DFT results

crystal, space group, theory, calculated energy gap [eV], experimental value
sodium bismuth tungstate, "I-4, #82", HSE06, 4.22, "NaBiW2O8 (alloy, I41/a): band gap 3.47 eV (optical absorption)"
BiCd(OH)Te2·5H2O, "Cm, #8", optB86b-vdW, 0.94, -